formula  space group  experimental value  theory  result
α-ferrous sulfate  Cmcm, no. 63  FeSO4 (Pnma): volume = 11.81 Å³/atom (293 K, diffraction)  r2SCAN  average volume per atom 11.5 Å3/atom
CsCl-type LaHg  Pm-3m  -  PBEsol  density ρ 9.97 g/cc; density of states at the Fermi level 1.25 per eV per atom
MgMn2O4  Imma  -  r2SCAN+U  enthalpy of formation -2.31 eV per atom
ordered In0.25Al0.75P  P6_3mc, no. 186  -  HSE06  calculated VBM–CBM gap 2.32 eV
LaHTe  P-6m2  -  r2SCAN  average volume per atom 23.1 Å3/atom
EuZnIn  P6_3/mmc, no. 194  -  r2SCAN  shear modulus 31.9 GPa; Young's modulus 77 GPa
ScAlSe3  C2/m, no. 12  -  HSE06  calculated minimum direct energy gap 1.97 eV
HfGa2  I4_1/amd, no. 141  -  PBE  enthalpy of formation -0.45 eV per atom